Calculated properties

Within revPBE, CsAgF2 (R-3m) is found to have an atomic volume of 21 A^3/atom.
cuprite Cu2O (-0.75% biaxial strain in the (001) plane) was studied in GW (G0W0@PBE), where its calculated E_gap equals 1.1 eV. In experiments on unstrained Cu2O (Pn-3m), the band gap is 2.2 eV (direct).
HfTiS4 (P-3m1) was studied in PBE+D3(BJ), where its cell length a equals 3.499 Å, its lattice parameter c equals 11.27 Å, its ρ equals 4.929 g/cm3, its mean nearest-neighbor separation equals 2.481 Å, its shortest S nearest-neighbour distance equals 2.442 Å and its longest S bond length in the first coordination shell equals 2.520 Å.
the silver indium germanide AgIn2Ge2 (I41/amd) was studied in WC (remark: doubtful: it includes the strain energy of another functional's geometry), where its ΔH_f equals 0.2 eV per atom.
the copper manganese antimonide CuMnSb (I-4m2) (+2% uniaxial strain along [001], other dimensions held) was studied in DFT-PBEsol, where its magnetic moment equals 0.0 Bohr magnetons per atom.
the calcium zirconium oxide CaZrO3 (P4mm) was studied in SevenNet-l3i5 (machine-learned potential), where its ΔH_f equals -3.1 eV per atom. In experiments on CaZrO3 (Pnma), the formation enthalpy is -3.662 eV/atom (298 K, Kubaschewski's thermochemical tables).
Within DFT-PBE, Mo2Fe (Fmmm) (+1% uniaxial strain along [001]) is found to have an atomic volume of 14 A^3/atom.
Within DFT (LDA), the gallium indium oxide GaInO3 (R3c) is found to have an electron effective mass of 0.16 m_0.
Within DFT-PBE, Cr3B2Ge (P63/mmc) is found to have a highest spin moment of any atom of 0.590 μB.
Within GFN1-xTB (tight binding), Ge7Si3 (R3m) is found to have a lowest zone-centre optic mode frequency (negative when imaginary) of 43.32 cm^-1.
the Fe-Pt-Ni compound FePtNi2 (Pmm2) (+1.5% uniaxial strain along [100]) was studied in DFT-PBEsol, where its mean density of states in a window of roughly ±0.4 eV centred on E_F equals 0.945 states/eV per atom, its spin polarisation near the Fermi level equals -53.18 %, its highest spin moment of any atom equals 3.039 μB, its strain energy equals 1.584 meV/atom and its uniaxial stress (+ tensile, − compressive) equals 3.009 GPa.
SnSiO4 (P-421m) was studied in DFT-PBEsol, where its elastic stiffness constant C13 equals 159.8 GPa, its elastic stiffness constant C33 equals 549.5 GPa, its elastic stiffness constant C44 equals 125.4 GPa, its Hill-averaged Poisson ratio equals 0.263, its polycrystalline longitudinal sound velocity equals 8.255 km s⁻¹ and its transverse sound velocity v_t of the polycrystalline aggregate equals 4.683 km s⁻¹.
Within DFT-PBEsol, the Co-Pt-Pd compound Co7PtPd6 (P4/mmm) (at 16 GPa) is found to have an atomic volume of 12 A^3/atom.
Within r2SCAN+D3(BJ)-ATM, the vanadium niobium oxide VNbO4 (Pmma) (+3% uniaxial strain along [010]) is found to have a magnetic moment of 0.3 Bohr magnetons per atom.
the magnesium tin oxide MgSn5O6 (Cm) was studied in SCAN, where its orientationally averaged effective hole mass (harmonic average) equals 0.793 m_0.
Within DFT-PBEsol, the cesium lead oxide Cs2PbO3 (Cmc21) is found to have an electron effective mass of 0.45 m_0.